Q: What does DFT (PBEsol) give for TiGeSb (P4/nmm, No. 129)?
A: The mean atomic volume is 18.3 Å3/atom.
Experiment gives it a volume of 18.76 Å³/atom (295 K, diffraction).

Task: estimate the DFT-LDA result for a (111)-oriented carbon surface (Fd-3m, No. 227) (6.2 Å layer with hydrogen surface passivation).
Answer: calculated Eg 2.91 eV
In the lab, bulk C (diamond, Fd-3m) shows a band gap of 5.4 eV (298 K).

Task: estimate the PBE+D3(BJ) result for a sheet of BiSb3Se3Te3 (Pm) (3 layers).
Answer: mean nearest-neighbour (NN) spacing 2.932 Å, vertical distance between the top and bottom atoms 26.84 Å and average interlayer distance d 9.760 Å

Q: What does SevenNet-0 (machine-learned potential) give for neutral interstitial Cd in CdMg2O3 (I-4m2, No. 119) (pure-element reservoirs, 30-atom supercell)?
A: The formation energy E_f is 3.29 eV.

Q: What does PET-OMat-S (machine-learned potential) give for the (111) surface plane of vacancy-ordered double perovskite rubidium hexachlorotitanate(IV) (17.7-Å-thick slab)?
A: The surface energy per unit area is 0.04 J m⁻².

Q: What does EAM (force field) give for a (110)-oriented Mo2Pt3Pd surface (Pmm2, No. 25) (4.5-Å-thick slab)?
A: The surface energy per unit area is 1.96 J m⁻².

Task: estimate the DFT (PBE) result for a (010)-oriented Mg2Zn2STe3 surface (Cm, No. 8) (4.3-Å-thick slab).
Answer: E_vac − E_CBM 2.80 eV

Task: estimate the HSE06 hybrid DFT result for K2MnS2 (Ibam, No. 72) (remark: not the ground state).
Answer: calculated largest spacing between adjacent energy levels near the Fermi level 2.917 eV, calculated ε(lowest unoccupied) − ε(highest occupied) 2.917 eV and highest spin magnetic moment among all atomic sites 4.294 μB
When it is measured, the ordered moment is 2.279 μB (orthorhombic K2MnS2 type, single crystal, for Mn, 4 K, single-crystal neutron diffraction).

Task: estimate the optB86b-vdW result for a neutral Mg vacancy in Mg4GeSiO8 (I-4) (28-atom cell).
Answer: total spin moment ms of the cell 2 μB and highest spin magnetic moment among all atomic sites 0.299 μB

Task: estimate the r2SCAN meta-GGA result for a thin (110)-oriented layer of LuAuSn (roughly 7 angstroms thick).
Answer: WF 4.31 eV

Task: estimate the r2SCAN meta-GGA result for a (100)-oriented Si5C surface (I-4m2, No. 119) (7.1 Å layer with hydrogen surface passivation).
Answer: surface energy referenced to the bulk and molecular H2 -0.355 J m⁻²

Q: What does DFT (PBEsol) give for a (010)-oriented RhCo2 surface (Immm, No. 71) (3.6-Å-thick slab)?
A: The calculated Eg is 0.00 eV.

Task: estimate the HSE06 hybrid DFT result for a (11-20)-oriented ordered Cd0.5Hg0.5Te surface (P3m1, No. 156) (9.2-Å-thick slab).
Answer: E_vac − E_CBM 3.88 eV

Q: What does DFT (PBEsol) give for a (100) film of HfO2 (about 9 Å thick, with Ti for the outermost Hf)?
A: The ionization energy is 5.89 eV.

Q: What does DFT (PBE) give for InB5N6 (P31m) (remark: doubtful: it includes the strain energy of another functional's geometry)?
A: The ΔEf is -0.65 eV/atom.

Task: estimate the HSE06@PBE result for an isolated sheet of SnHfO3 (R-3, No. 148) (2 ML).
Answer: ionization energy 5.48 eV

Q: What does PW91 give for an isolated sheet of Cu2WP2Cl2 (remark: doubtful)?
A: The E_vac − E_CBM is 3.77 eV.

Q: What does PET-OMat-S (machine-learned potential) give for a Si atom occupying a Ga lattice site (site 2 of 4) in Ga2AlN2P (Cm, No. 8) (site fraction 1/8)?
A: The energy of substitution is 0.14 eV.

Task: estimate the DFT-LDA result for a (11-20)-oriented PbZnSSe surface (P3m1, No. 156) (5.9-Å-thick slab) (remark: doubtful: the cells may differ in a second way, such as a distortion that only some of them made, so their differences needn't come from the stated change).
Answer: surface energy per unit area 0.31 J m⁻²

Q: What does DFT-LDA give for the (100) surface of Fe2AlB2 (Cmmm) (7.2 Å film)?
A: The density of electronic states g(E) within roughly 0.2 eV on either side of the Fermi level is 0.732 states/eV per atom, the degree of spin polarisation around EF is -23.27 % and the highest spin magnetic moment among all atomic sites is 0.852 μB.

Task: estimate the DFT (PBEsol) result for a (100)-oriented PdNiGe2 surface (Pmn2_1, No. 31) (7.1-Å-thick slab) (remark: doubtful: it includes the strain energy of another functional's geometry).
Answer: surface energy per unit area 1.44 J m⁻²

Task: estimate the DFT-LDA result for a (11-20)-oriented LiPt surface (P-6m2, No. 187) (6.9-Å-thick slab).
Answer: WF 3.63 eV

Task: estimate the DFT (PBEsol) result for a (100)-oriented LiAgSe surface (P2_1, No. 4) (12.3-Å-thick slab).
Answer: mean nearest-neighbour (NN) spacing 2.537 Å, distance between the top and bottom atomic planes of the slab 11.85 Å and minimum interatomic distance 2.459 Å

Task: estimate the DFT (PBE) result for a neutral missing N atom (site 1 of 2) in phenacite-type trigermanium tetranitride (Ge-rich environment, 42 atoms per supercell).
Answer: formation energy E_f 2.47 eV

Task: estimate the r2SCAN meta-GGA result for a Pb atom occupying a Zr lattice site in Zr2CSe (R-3m, No. 166) (site fraction 1/14) (remark: doubtful: it includes the strain energy of another functional's geometry).
Answer: energy of substitution 4.66 eV

Task: estimate the DFT (PBEsol) result for a N atom occupying a C lattice site (site 5 of 5) in W2Si3C5 (P3m1, No. 156) (20% N-doped).
Answer: density of electronic states g(E) within roughly 0.4 eV on either side of the Fermi level 0.411 states/eV per atom

Task: estimate the AM05 result for a thin (11-20)-oriented layer of CoPd (roughly 8 angstroms thick).
Answer: density of electronic states g(E) within roughly 0.2 eV on either side of the Fermi level 1.175 states/eV per atom, degree of spin polarisation around EF -85.53 % and highest spin magnetic moment among all atomic sites 2.037 μB

Task: estimate the DFT-LDA result for α-quartz GeO2 (P3221).
Answer: calculated lowest direct band-gap energy E_dir 3.069 eV
In experiments on GeO2 (P3221), the band gap is 6.6 eV (hexagonal, quartz type).

Q: What does PBE+D3(BJ) give for As substituting for S in a sheet of SnS2 (1 in 24)?
A: The total spin moment ms of the cell is 1 μB and the highest spin magnetic moment among all atomic sites is 0.471 μB.

Task: estimate the DFT (PBEsol) result for matlockite-type SrFCl.
Answer: calculated largest spacing between adjacent energy levels near the Fermi level 5.738 eV and calculated ε(lowest unoccupied) − ε(highest occupied) 5.738 eV

Task: estimate the r2SCAN+rVV10 result for an O atom occupying a N lattice site (site 1 of 2) in boron nitride (P-6m2, No. 187) (site fraction 1/24).
Answer: lattice parameter along the a axis 2.501 Å, c 6.457 Å, average nearest-neighbor distance at the 3-coordinate dopant site 1.484 Å and volume change per atom -0.745 %

Task: estimate the RPBE result for a (110)-oriented zinc-blende iron mononitride surface (16.2-Å-thick slab) (remark: doubtful).
Answer: density of electronic states g(E) within roughly 0.2 eV on either side of the Fermi level 0.564 states/eV per atom